Computed values

| Compound | Symmetry | Case | Method | Average volume per atom [Å³ per atom] | expt. |
|---|---|---|---|---|---|
| Cs2TlAs3P4 | Cc | - | r2SCAN+rVV10 | 32.0 | - |
| TaNb5C6 | C2/m | - | r2SCAN | 11.2 | - |
| beryllium tetraboride | I4/m | - | r2SCAN | 6.2 | - |
| KTa3Te3 | P63/m | - | r2SCAN+rVV10 | 27.9 | - |
| CrB-type manganese monoboride | - | - | r2SCAN | 8.3 | MnB (Pnma): volume = 8.58 Å³/atom (diffraction) |
| Ti6Ni16Ge7 | Fm-3m | - | r2SCAN | 12.4 | - |
| LaYCS | R3m | - | HSE06 | 21.1 | - |
| MgGa2GeSb4 | I-4 | - | r2SCAN | 30.2 | - |
| In2AlF9 | P321 | - | r2SCAN | 15.4 | - |
| KAu2Zn2 | I4/mmm | - | r2SCAN | 21.9 | - |
| CaMnB4 | P4/mmm | - | r2SCAN | 10.8 | - |
| titanium(III) oxide | C2/m | - | r2SCAN | 10.6 | Ti2O3 (R-3c): volume = 10.53 Å³/atom (diffraction) |
| KCr(TeO3)2 | R3 | - | r2SCAN+U | 16.0 | - |
| Li4GeC4 | P21/m | - | PBEsol | 12.6 | - |
| LiSr4 | I4/mmm | - | r2SCAN | 49.6 | - |
| Pd6PbSn | P4/mmm | - | r2SCAN | 16.4 | - |
| Sr2AgCu2V3O12 | Fddd | - | r2SCAN+U | 12.7 | - |
| Ti3Po2O10 | Pbcn | - | r2SCAN | 11.8 | - |
| polonium dioxide | Pbca | - | HSE06+D3 | 14.2 | PoO2 (Fm-3m): volume = 15.33 Å³/atom (diffraction) |
| ordered AgZnGe0.5Si0.5Te3 | P21 | - | r2SCAN | 31.2 | - |
| AgAuSe | Fddd | - | r2SCAN+D4 | 22.7 | - |
| ScZrV2O6 | R3 | - | r2SCAN | 11.3 | - |
| CsIr3Te8 | P-1 | - | r2SCAN | 31.7 | - |
| BaGaO3 | P63/mmc | NM calculation | r2SCAN | 13.4 | - |
| CeNI | P4/nmm | - | r2SCAN+rVV10 | 24.5 | - |
| LiW2O4I2Br3 | C2/c | - | r2SCAN+rVV10 | 23.5 | - |
| K2V3O8 | P21212 | - | HSE06 | 16.8 | - |
| MnScAsO6 | P312 | - | r2SCAN+U | 10.2 | - |
| Li2BeSiS4 | I-42m | - | HSE06 | 17.5 | - |
| CaCdS2 | R-3m | - | r2SCAN+rVV10 | 21.4 | - |
| CoFe3Rh8O16 | Cm | - | r2SCAN+U | 11.2 | - |
| CuAu-ordered InAlAs2 | P-4m2 | - | r2SCAN+rVV10 | 25.2 | - |